Computed values

(11-20)-oriented GaAgO₂ surface (P3m1), 7.8 Å thin film / DFT (PBEsol) / calculated band gap E_g 0.8 eV [measured: bulk GaAgO2 (3-layer polytype, R-3m): band gap 2.5 eV (powder, diffuse reflectance)]
NiPt₃Ti₄Si₈ (Pm) / DFT (PBEsol) / N(E) within ~0.4 eV of E_F 0.591 states/eV per atom
AlIn₄PAs₄ (Cm), neutral aluminum on the indium site (site 2 of 4), 30 atoms/cell / r2SCAN meta-GGA / calculated largest energy gap near the Fermi level 0.701 eV / calculated energy separation between the highest filled and lowest empty states 0.701 eV
Cu3Sn (P63/mmc), (0001) surface, 6.4 Å film / DFT (PBEsol) / mean nearest-neighbour (NN) spacing 2.625 Å / height difference between the highest and lowest nuclei in the film 4.756 Å / smallest interatomic separation 2.590 Å
Cu₅Ca (P6/mmm) / MACE-MPA-0 (machine-learned potential) / ΔE_f -0.1 eV/atom
rutile TiO₂, neutral interstitial hydrogen, 24-atom supercell, Ti-rich conditions / SevenNet-l3i5 (machine-learned potential) / defect formation energy 0.2 eV
Si₃C (Imm2), neutral interstitial hydrogen, 40 atoms/cell / GFN1-xTB (tight binding) / N(E) within ~0.4 eV of E_F 0.114 states/eV per atom
Mo₂CrTi₃N₆ (P-6) / AM05 (remark: doubtful: it includes the strain energy of another functional's geometry) / mixing enthalpy with respect to P-6 TiMoN₂ and P-6 TiCrN₂ 7.786 meV atom⁻¹
(001)-oriented rock-salt BaO surface (Fm-3m), 11.0 Å thin film / SCAN / EA 0.7 eV [measured: BaO (Fm-3m): electron affinity 1 eV]
(11-20)-oriented Al₃Ag surface (P-6m2), 7.2 Å thin film / DFT (PBEsol) (remark: doubtful) / N(E) within ~0.2 eV of E_F 0.449 states/eV per atom
Cs4BiNbBr9Cl3 (Cm) / DFT (PBE) / V/N 41 Å³/atom
(100)-oriented AlInO₃ surface (C2/m), 12.8 Å thin film / PBE+D3(BJ) / calculated band gap E_g 2.4 eV
BC₁₇, 2D sheet / DFT (PBE) / E_vac − E_F 5.4 eV
Al₃AsSb₂ (Imm2) / DFT (PBEsol) / calculated lowest direct band-gap energy E_dir 1.079 eV
AlInN₂ (P3m1), neutral aluminum monovacancy (site 2 of 2), 32 atoms/cell / DFT (PBEsol) / average outward breathing displacement of the defect's nearest neighbours 0.224 Å / max. displacement of host atoms 0.296 Å
GaScO₃ (R3c) / r2SCAN meta-GGA / B_0 194 GPa
RuO2 (P42/mnm), (100) surface, 11.2 Å film / DFT (PBEsol) / mean nearest-neighbour (NN) spacing 1.913 Å / height difference between the highest and lowest nuclei in the film 10.85 Å / smallest interatomic separation 1.880 Å
(11-20)-oriented ZnCdAsI surface (R3m), 6.6 Å thin film / DFT (PBE) / EA 3.6 eV
MgCd3ZnTe5 (R3m), (11-20) surface, 6.8 Å film / SevenNet-0 (machine-learned potential) / surface energy 0.2 J/m²
InScN₂, slab model of the (110) surface, around 9 Å thick, {100} surface in the parent cubic setting / r2SCAN meta-GGA / ionization potential 3.9 eV
(010)-oriented WTa₄C₅ surface (Immm), 8.8 Å thin film / DFT (PBEsol) / N(E) within ~0.2 eV of E_F 0.479 states/eV per atom
ZrSnSe4 (P-3m1), neutral Se vacancy (next to 3 Sn), 24-atom cell, from the pure elements / DFT-LDA (remark: doubtful: it includes the strain energy of another functional's geometry) / defect formation energy 1.4 eV
(100)-oriented Ni₂Y₂Ge surface (Immm), 4.1 Å thin film / r2SCAN meta-GGA / N(E) within ~0.2 eV of E_F 0.738 states/eV per atom
Ti2TaCo6Al3 (Pmm2) / DFT (PBEsol) / V/N 12 Å³/atom